First-principles data

In experiments on SrRuO3 (Pnma) at ambient pressure, the band gap is 0 eV (a metal, no gap). With DFT-HSE06, we obtain for cubic perovskite SrRuO3 (pressurized to 10 GPa) a calculated band gap of 0.00 eV.
With PET-OMAD-S (machine-learned potential), we obtain for GaVO4 (space group I-4m2) a volume per atom of 10.9 A^3/atom.
In the lab, IrTe2 (C2) shows a volume of 23.77 Å³/atom (100 K, diffraction). With DFT-PBEsol, we obtain for IrTe2 (space group Pnnm) a volume per atom of 23.9 A^3/atom.
Calculations on L10 CoPd (ferromagnetic) with DFT-r2SCAN yield an enthalpy of formation of 0.04 eV atom⁻¹.
With PET-MAD-S 1.6+D3(BJ) (machine-learned potential), we obtain for wolframite-type ScTaO4 ((001)-plane biaxial strain: -3%) a volume per atom of 11.1 A^3/atom.
With DFT-PBEsol, we obtain for MnPdCoNi5 (space group Pmm2) a mass density of 9.541 g/cc, a mean nearest-neighbour (NN) spacing of 2.479 angstrom, an a of 3.542 angstrom, a b of 3.557 angstrom, a lattice parameter c of 7.097 angstrom and an average Pd-site bond length (12 nearest neighbors) of 2.532 angstrom.
Calculations on SnSiGeO6 (space group P2) with DFT-PBE yield an average Sn-site bond length (4 nearest neighbors) of 1.947 angstrom.
Experimentally, Li2AuTl (F-43m) has a volume of 17.56 Å³/atom (diffraction). Calculations on Li2AuTl (space group F-43m) with PW91 yield a volume per atom of 18.5 A^3/atom.
With rev-vdW-DF2, we obtain for GeI4 (space group P-43m) (cell parameters taken from SnI4) a lowest q = 0 optical phonon frequency ν_opt (minus sign if imaginary) of 40.76 1/cm.
When SnO2 (P42/mnm) is measured, the volume is 11.97 Å³/atom (diffraction). Calculations on rutile SnO2 with SevenNet-0 (machine-learned potential) yield a volume per atom of 12.6 A^3/atom.
Calculations on CaFe9Si2 (space group I4_1/amd) with DFT-PBE yield an a of 9.981 angstrom and a lattice parameter c of 6.266 angstrom.
With MACE-MPA-0 (machine-learned potential), we obtain for PbSrHfTiO6 (space group F-43m) an enthalpy of formation of -3.00 eV atom⁻¹.